According to B3PW91, InCuSSe (I2₁2₁2₁, orthorhombic) (uniaxial [001] strain of -2.25%) has a calculated smallest direct gap of 1.274 eV, an energy relative to the unstrained structure of 1.674 meV per atom and a uniaxial tensile stress (negative in compression) of -0.854 GPa. When unstrained InCuSSe (alloy, I-42d) is measured, the band gap is 1.2 eV.
According to DFT-PBEsol, ordered Ga₀.₇₅Al₀.₂₅P₀.₂₅As₀.₇₅ (P3m1, trigonal) (remark: without LO-TO splitting) has a highest optical phonon frequency at Γ of 375 cm⁻¹.
According to DFT-PBEsol, CrGe (P213) (+1.5% biaxial strain in the (001) plane, other dimensions held) has a softest optical mode frequency at q = 0 (negative if unstable) of 127.5 cm⁻¹.
According to DFT-r2SCAN, NiCoFeMn (I-4m2, tetragonal) (remark: doubtful: it relaxed to a cell whose proportions differ from the given one's by over 8%) has a volume of 11.9 Å³ per atom.
According to DFT-PBEsol, rhombohedral silver fulminate (AgNCO) has a volume of 16.7 Å³ per atom. Measurements on AgNCO (R-3) find a volume of 16.27 Å³/atom (diffraction).
At the HSE12 level, Hg₂CdTeSSe (P2₁, monoclinic) shows a calculated smallest direct gap of 0.989 eV.
According to DFT-r2SCAN, MnP-type NiSi (uniaxial [001] strain of -1%) has a calculated bandgap energy of 0.00 eV. As measured, unstrained NiSi (Pnma) has a band gap of 0 eV (metallic, no gap).
According to CHGNet 0.3.0 (machine-learned potential), Pt₁₀TaHf (C2/m, monoclinic) (-3% biaxial strain in (001), no Poisson relaxation) (remark: without LO-TO splitting) has a highest optical phonon frequency at Γ of 175 cm⁻¹.
According to DFT-PBEsol, SrO₂ (C2/c, monoclinic) (under 2.5 GPa) has an a of 7.164 Å, a b lattice parameter of 3.753 Å, a cell length c of 7.307 Å, a density of 4.619 g/cm3, an average nearest-neighbour interatomic distance of 1.826 Å and a minimum first-shell coordination distance d_min of O of 1.487 Å. When SrO2 (tetragonal, I4/mmm) at ambient pressure is measured, the density is 4.78 g/cm³ (298 K).
At the WC level, CuZnBaSi (R3m, rhombohedral) (remark: doubtful: it includes the strain energy of another functional's geometry) shows a formation enthalpy of -0.24 eV atom⁻¹.
According to DFT-PBEsol, MgCaSeS (Amm2, orthorhombic) (-3.6% uniaxial deformation along [010], cell otherwise fixed) has an energy relative to the unstrained structure of 8.125 meV per atom and a uniaxial tensile stress (negative in compression) of -3.217 GPa.
At the AK13 level, CuPt-ordered In₀.₅Al₀.₅P (R3m, rhombohedral) shows a calculated smallest direct gap of 2.750 eV. In the lab, In0.5Al0.5P (alloy, F-43m) shows a smallest direct gap of 2.69 eV (film, 5 K).
According to DFT-r2SCAN, ordered Ag₂SnSTe₀.₅Se₁.₅ (P1, triclinic) has a density of 5.530 g/cm3, an average nearest-neighbour interatomic distance of 2.541 Å, an a of 6.914 Å, a b lattice parameter of 7.400 Å, a cell length c of 7.404 Å and a mean interatomic distance between selenium and its 4 nearest neighbouring atoms of 2.629 Å.
At the vdW-DF3-opt2 level, WSi (P4/nmm) shows a density of states within about 0.2 eV of the Fermi energy of 0.249 states/eV per atom and an average vF of 4.631 10⁵ m/s.
According to DFT-PBEsol, GaNiZnBa (R3m, rhombohedral) (remark: without LO-TO splitting) has a highest optical phonon frequency at Γ of 230 cm⁻¹.
According to DFT-r2SCAN, rutile VO2 (P42/mnm) (+2% uniaxial strain along [110]) (remark: without LO-TO splitting) has a highest optical phonon frequency at Γ of 624 cm⁻¹. Measurements on unstrained VO2 (low-temperature phase, P21/c) find a highest zone-centre phonon of 710 cm⁻¹ (infrared-active, E perpendicular to a_m, infrared spectroscopy).
According to TM, Pb₅Mg (P-62m, hexagonal) has a density of states within about 0.2 eV of the Fermi energy of 0.534 states/eV per atom.
At the revTPSS level, Co4Al5Si3 (P-43m) shows a density of states within about 0.4 eV of the Fermi energy of 0.630 states/eV per atom.
At the SG4 level, CsYBiH (P3m1) (on the lattice of CsInBiH) shows a softest optical mode frequency at q = 0 (negative if unstable) of 54.45 cm⁻¹.
According to HSEsol, SnBiTlHgBr₄ (Cm, monoclinic) has a calculated bandgap energy of 1.32 eV.
At the DFT-PBEsol level, LiCsS (R-3m, rhombohedral) shows an elastic tensor component C33 of 4.30 GPa, an elastic tensor component C44 of 1.52 GPa, a ν (Hill average) of 0.229, a vL (polycrystal) of 1.844 km s⁻¹, a vt (polycrystal) of 1.094 km s⁻¹ and an elastic Debye temperature θD of 115.9 K.
At the DFT-PBEsol level, NbTa₂Si₆ (C222, orthorhombic) shows an elastic Debye temperature θD of 583.8 K.
At the DFT-r2SCAN level, Na2CaSnSTe3 (Cm) shows a calculated bandgap energy of 1.41 eV.
At the DFT-HSE06 level, KNaS (P4/nmm, tetragonal) shows a calculated smallest direct gap of 2.879 eV.